Task: estimate the rVV10 result for alpha-cobaltous iodide.
Answer: E_f 0.0 eV/atom
Experiment gives CoI2 (P-3m1) a formation enthalpy of -88.7 kJ/mol (298 K).

Task: estimate the vdW-DF3-opt2 result for AlB2-type hafnium diboride.
Answer: cell length a 3.133 Å and cell length c 3.479 Å
Experiment gives HfB2 (P6/mmm) a = 3.141 Å (hexagonal).

Task: estimate the HSE result for zabuyelite (dilithium carbonate) [C2/c].
Answer: calculated smallest direct gap 7.42 eV
In experiments on Li2CO3 (C2/c), the optical gap is 7.5 eV (roughly, between 7.1 and 7.6 eV by the onset's assumed shape, at 295 K, by reflection electron energy loss spectroscopy).

Task: estimate the BEEF-vdW result for PtAs2 [Pa-3].
Answer: cell length a 6.104 Å
In the lab, it shows a = 5.968 Å (pyrite, 298 K, X-ray diffraction).

Q: What does r2SCAN+rVV10 give for filled skutterudite LaFe4Sb12?
A: The E_f is -0.2 eV/atom.

Q: What does G₀W₀@r2SCAN give for hexagonal bismuth tellurium chloride [P6_3mc] (at the r2SCAN+rVV10 geometry)?
A: The calculated bandgap energy is 2.1 eV.
In experiments on it, the band gap is 0.77 eV (an absorption edge that doping may raise slightly, at 5 K, by infrared transmission, on thin flakes).

Task: estimate the revPBE result for gallium mononitride.
Answer: elastic tensor component C33 342 GPa, elastic tensor component C44 87.6 GPa and elastic tensor component C66 103 GPa
Experiment gives it a C33 of 398 GPa (single crystal, 300 K), a C44 of 105 GPa (wurtzite) and a C66 of 123 GPa (wurtzite, single crystal, bulk).

Task: estimate the HSEsol result for monoclinic Ba2V4Te3O18 [C2/c].
Answer: calculated smallest direct gap 4.27 eV

Q: What does BLYP give for CaTaO2N [Pmc21]?
A: The cell volume per atom is 13 Å^3/atom.

Task: estimate the RPBE result for orthorhombic Bi6Cu3S10I [Pnma].
Answer: cell volume per atom 26 Å^3/atom
In the lab, it shows a volume of 23.98 Å³/atom (296 K, diffraction).

Task: estimate the GGA-PBE result for tetragonal potassium tetrahydridoborate [P4_2/nmc].
Answer: E_f -0.4 eV/atom
As measured, KBH4 (Fm-3m) has a formation enthalpy of -227.4 kJ/mol (298 K).

Task: estimate the r2SCAN+D3 result for Ni2MnIn [Fm-3m].
Answer: spin moment of nickel 0.51 μ_B and spin moment of manganese 3.82 μ_B
In the lab, it shows an ordered moment of 0.34 μB (for Ni, 15 K, XMCD) and an ordered moment of 3.7 μB (for Mn, 15 K, XMCD).

Q: What does PET-OMAD, Reuss's bound at 300 K, on a structure that the potential relaxed and DFT didn't give for rock-salt rubidium bromide [Fm-3m]?
A: The compression modulus is 12 GPa.
In the lab, RbBr (Fm-3m) shows a bulk modulus of 13 GPa (polycrystal, 298 K).

Task: estimate the r2SCAN0 result for YCo3B2 [P6/mmm] (remark: in its own antiferromagnetic order).
Answer: net magnetic moment μ 0.0 Bohr magnetons per atom

Q: What does r2SCAN+rVV10 give for monoclinic potassium lead chloride [P2_1/c] (remark: it relaxed far from the starting structure)?
A: The highest zone-center phonon frequency with LO-TO splitting is 231 cm-1.

Q: What does r2SCAN+D3 give for rock-salt EuSe [Fm-3m]?
A: The TO phonon wavenumber at the Brillouin zone centre is 140 cm-1.
Measurements on EuSe (Fm-3m) find a zone-centre TO phonon of 127.8 cm⁻¹ (cubic, 300 K, IR measurement).